C5H9Cl4FeN2 (P21): calculated and measured properties

Volume: lab: 14.27 Å³/atom (300 K, diffraction) | calculated: r²SCAN+rVV10 13.03 Å³/atom